crystal, symmetry, case, expt., method, remark, result
Ni5O8, C2/m, "neutral vacant O site (site 1 of 3), 26-atom cell", -, HSE06, not the ground state; doubtful, calculated largest spacing between adjacent energy levels near the Fermi level 0.928 eV; calculated energy gap between occupied and unoccupied states 0.347 eV; cell spin magnetic moment 8 μ_B; largest single-site spin moment (m_max) 1.668 μ_B
Ba4SrO5, I4/m, "H substituting for O (next to 4 Ba and 2 Sr), 1 in 20", -, TASK, -, calculated largest spacing between adjacent energy levels near the Fermi level 3.517 eV; calculated energy gap between occupied and unoccupied states 0.000 eV
Ag4TeO4S, P2_13, "Bi on the S site, 1 in 4", -, r²SCAN+D3(BJ)-ATM, -, calculated largest spacing between adjacent energy levels near the Fermi level 0.650 eV; calculated energy gap between occupied and unoccupied states 0.000 eV
CaPb4S5, Immm, "neutral Ca-on-Pb antisite (site 2 of 2), 30-atom cell", -, WC, -, calculated largest spacing between adjacent energy levels near the Fermi level 1.138 eV; calculated energy gap between occupied and unoccupied states 1.138 eV
HfP2S6, Fdd2, "As on the P site, 1 in 8", -, RS-DDH, -, calculated largest spacing between adjacent energy levels near the Fermi level 3.582 eV; calculated energy gap between occupied and unoccupied states 3.582 eV
InGa2Al3P6, P1, "B on the Ga site, 1 in 6", -, DD-RSH-CAM, -, calculated largest spacing between adjacent energy levels near the Fermi level 2.441 eV; calculated energy gap between occupied and unoccupied states 2.441 eV
SrAgP, P6_3/mmc, "Cs on the Sr site, 1 in 18", -, HSE06, "doubtful: the run may have ended in a false, metastable or unconverged electronic or spin state", calculated largest spacing between adjacent energy levels near the Fermi level 0.867 eV
CaGe2O5, P-1, "Mn on the Ge site (site 3 of 3), 1 in 8", -, HSE06, -, calculated largest spacing between adjacent energy levels near the Fermi level 2.725 eV; calculated energy gap between occupied and unoccupied states 2.725 eV; cell spin magnetic moment 3 μ_B; largest single-site spin moment (m_max) 2.513 μ_B
K4RhO5, I4, "neutral interstitial Cu atom, 30-atom cell", -, DD-PBE0, doubtful, calculated largest spacing between adjacent energy levels near the Fermi level 1.603 eV
Y2C3N6, C2/m, "Al on the C site (site 1 of 2), 1 in 9", -, LDA, doubtful, calculated largest spacing between adjacent energy levels near the Fermi level 2.349 eV
K2SnTeO6, R3, -, -, r²SCANh, -, calculated largest spacing between adjacent energy levels near the Fermi level 4.236 eV; calculated energy gap between occupied and unoccupied states 4.236 eV
cubic double perovskite Ba2ZnReO6, -, "Pb on the Ba site, 1 in 8", -, HSE06, -, calculated largest spacing between adjacent energy levels near the Fermi level 1.745 eV; calculated energy gap between occupied and unoccupied states 0.758 eV; cell spin magnetic moment 4 μ_B; largest single-site spin moment (m_max) 0.779 μ_B
antifluorite Li6CoO4, -, "N on the O site, 1 in 16", -, HSE06, -, calculated largest spacing between adjacent energy levels near the Fermi level 2.982 eV; calculated energy gap between occupied and unoccupied states 2.982 eV; cell spin magnetic moment 13 μ_B; largest single-site spin moment (m_max) 2.797 μ_B
In5GaP4Sb2, Pm, -, -, PBE0-1/3, -, calculated largest spacing between adjacent energy levels near the Fermi level 1.377 eV; calculated energy gap between occupied and unoccupied states 1.377 eV
AuI, Fddd, -, -, HSE12s, -, calculated largest spacing between adjacent energy levels near the Fermi level 2.690 eV; calculated energy gap between occupied and unoccupied states 2.690 eV
Pb7S3Se2Te2, P1, "P on the Se site (site 1 of 2), 1 in 4", -, HSE06, -, calculated largest spacing between adjacent energy levels near the Fermi level 0.598 eV; calculated energy gap between occupied and unoccupied states 0.000 eV
Ba2CaPd3O6, Fmmm, "Sr substituting for Ba (8-fold site), 25% Sr", -, PBEsol, -, calculated largest spacing between adjacent energy levels near the Fermi level 1.345 eV; calculated energy gap between occupied and unoccupied states 1.345 eV
Na3POS3, Cmc2_1, -, -, PBEsol, -, calculated largest spacing between adjacent energy levels near the Fermi level 2.858 eV; calculated energy gap between occupied and unoccupied states 2.858 eV
hexagonal Pm2O3, -, "neutral Pm self-interstitial, 30-atom cell", -, DD-RSH-CAM, 4f levels left out, calculated largest spacing between adjacent energy levels near the Fermi level 4.215 eV; calculated energy gap between occupied and unoccupied states 0.000 eV
Cd5S3Te2, Cm, "N substituting for S (site 3 of 3), 1 in 9", "CdS0.6Te0.4 (alloy): optical gap = 1.54 eV (film, direct allowed transition, Tauc plot)", HSE06, -, calculated largest spacing between adjacent energy levels near the Fermi level 1.117 eV; calculated energy gap between occupied and unoccupied states 0.000 eV
HgZnC4N4S4, P1, "P substituting for S, 1 in 8", -, PBEsol, doubtful: it relaxed to a cell whose proportions differ from the given one's by over 8%, calculated largest spacing between adjacent energy levels near the Fermi level 1.780 eV; calculated energy gap between occupied and unoccupied states 0.718 eV
ZrReS4, -, "neutral vacant S site (site 2 of 3) in a sheet, 36-atom cell", -, HSE06, -, calculated largest spacing between adjacent energy levels near the Fermi level 0.619 eV; calculated energy gap between occupied and unoccupied states 0.619 eV
ordered AlTeCl0.5I0.5, Cm, "Hg on the Al site (next to 1 Cl), 1 in 12", -, v2-sregTM, -, calculated largest spacing between adjacent energy levels near the Fermi level 1.708 eV; calculated energy gap between occupied and unoccupied states 0.071 eV
pyrite-type SnO2, -, -, "SnO2 (P42/mnm): band gap = 3.6 eV (300 K, optical)", B3LYP, -, calculated largest spacing between adjacent energy levels near the Fermi level 2.562 eV; calculated energy gap between occupied and unoccupied states 2.562 eV